Al2Co8MoNb (P3m1)
functional: LDA
average DOS within approximately ±0.4 eV of the Fermi level: 1.348 states/eV per atom
spin polarisation of the electronic states near the Fermi level: -3.88 %
largest atomic spin magnetic moment: 0.427 Bohr magnetons

Au2SbSn (P4/mmm), +1.6% uniaxial strain parallel to [110]
functional: MS-PBEl
average DOS within approximately ±0.2 eV of the Fermi level: 0.439 states/eV per atom
average vF: 11.56 10⁵ m/s
strain energy: 2.931 meV/atom
stress along the uniaxial loading direction (positive for tension): 2.536 GPa

N8Pb3Si3 (P-6)
functional: WC
V/N: 14 A^3/atom

FeLuZn4 (F-43m)
functional: rMS-RPBEl
E_form: -0.1 eV/atom

MgHg4S5 (P3m1)
functional: PET-OMAD-S (machine-learned potential)
V/N: 25 A^3/atom

Pb2ScO3F (P4/nmm)
functional: SevenNet-l3i5 (machine-learned potential)
remark: without LO-TO splitting
highest optical phonon frequency at Γ: 526 cm⁻¹

AgMo4 (I4/m)
functional: EAM (force field)
V/N: 16 A^3/atom

InLa2Te (R-3m)
functional: HSE06
remark: without LO-TO splitting
highest optical phonon frequency at Γ: 149 cm⁻¹

MnRuRhGe (F-43m)
functional: PBEsol
net magnetic moment μ: 1.0 μ_B/atom

Al2CoNi3 (Pmmm), 120° spiral magnetic order
functional: AM05
net magnetic moment μ: 0.0 μ_B/atom

Ge2Ti (P6222)
functional: PBEsol
average DOS within approximately ±0.2 eV of the Fermi level: 0.459 states/eV per atom

GeBi2S2Te2 (Imm2), at 2 GPa
functional: r²SCAN
distance from Te to its farthest first-shell neighbor: 3.343 Å
volumetric strain: -5.249 %

Zr2IrRu3 (R-3m)
functional: vdW-DF-C09
theoretical band gap: 0.0 eV

BaAl2S4 (I422)
functional: LDA
remark: doubtful: it includes the strain energy of another functional's geometry
E_form: -1.6 eV/atom

PtV2S2Se4 (C2/m)
functional: HSE06+D3(BJ)
average DOS within approximately ±0.2 eV of the Fermi level: 0.161 states/eV per atom

β-cristobalite O2Si (I-42d), +4.5% [100]/[001] shear strain
functional: revPBE0
theoretical Eg (direct): 8.405 eV
strain energy: 2.953 meV/atom
shear stress component: 1.583 GPa
experiment: unstrained O2Si (P42/mnm): optical gap = 8.75 eV (single crystal, 290 K, optical absorption threshold)

Ag2Ga3Sr (P6/mmm)
functional: PBEsol
minimum optical phonon frequency ω_min at the Γ point (imaginary modes negative): 46.20 cm⁻¹

CuRh8 (I4/mmm)
functional: SevenNet-l3i5 (machine-learned potential)
stiffness matrix element C44: 141.6 GPa
Poisson's ratio (Hill): 0.326
polycrystalline longitudinal sound velocity: 5.640 km/s
vt (polycrystal): 2.866 km/s
Debye temperature from elastic wave velocities: 396.6 K

NbPd (P4/nmm)
functional: PBEsol
remark: doubtful: differences from other cells or methods may come from unequal k-meshes, smearings or other settings
stiffness matrix element C11: 225.4 GPa
stiffness matrix element C12: 247.8 GPa
stiffness matrix element C13: 154.1 GPa
stiffness matrix element C33: 296.6 GPa
stiffness matrix element C44: 93.21 GPa

O8TiZr3 (P-4m2), in the HfZr3O8 lattice
functional: PBEsol
minimum optical phonon frequency ω_min at the Γ point (imaginary modes negative): -188.9 cm⁻¹
relative permittivity εr (electronic contribution, averaged over directions): 6.338
direction-averaged n(0): 2.518
ne − no: -0.266

Al4AsInP4 (I-4)
functional: GFN1-xTB (tight binding)
stiffness matrix element C44: 41.20 GPa
Poisson's ratio (Hill): 0.301
theoretical Vickers hardness (Hv, empirical model): 4.775 GPa
polycrystalline longitudinal sound velocity: 5.953 km/s
vt (polycrystal): 3.175 km/s
Debye temperature from elastic wave velocities: 375.1 K

AsLu4PSb2 (P2/m)
functional: r²SCAN
E_form: -1.4 eV/atom

O5Ta2 (Pmmn), -1% uniaxial strain parallel to [100]
functional: HSE06
theoretical Eg (direct): 4.168 eV
experiment: unstrained O5Ta2 (Amm2): band gap = 4.0 eV (powder, diffuse reflectance)

As2KMg4P (P4/mmm)
functional: OFR2
E_form: -0.7 eV/atom

In2RuYb (Cmcm)
functional: r²SCAN
volumetric mass density: 9.758 g/cc
mean nearest-neighbour distance: 2.792 Å
unit-cell edge length a: 3.683 Å
length of lattice vector b: 10.41 Å
c: 8.942 Å
average distance from the Ru site to its 9 nearest neighbors: 2.854 Å

Y6ScGaN8 (P2/m)
functional: r2SCAN-L
V/N: 14 A^3/atom

Fe2Hf2Zn (Immm)
functional: vdW-DF-C09
average DOS within approximately ±0.2 eV of the Fermi level: 0.736 states/eV per atom

Co3CuMoTa (R3m)
functional: LDA
average DOS within approximately ±0.2 eV of the Fermi level: 1.405 states/eV per atom
largest atomic spin magnetic moment: 0.000 Bohr magnetons

alpha-OSn (P4/nmm)
functional: r2SCAN+rVV10
average DOS within approximately ±0.2 eV of the Fermi level: 0.035 states/eV per atom

N3O6TlZn (R3), in the CdTlN3O6 lattice
functional: HSE06
theoretical Eg (direct): 4.083 eV

Rh3Zn (Imm2), (100) in-plane biaxial strain of -0.75%
functional: r²SCAN
V/N: 14 A^3/atom

Ga4NP3 (P3m1), -1% uniaxial strain parallel to [1-100]
functional: MACE-MPA-0 (machine-learned potential)
strain energy: 0.580 meV/atom
stress along the uniaxial loading direction (positive for tension): -1.012 GPa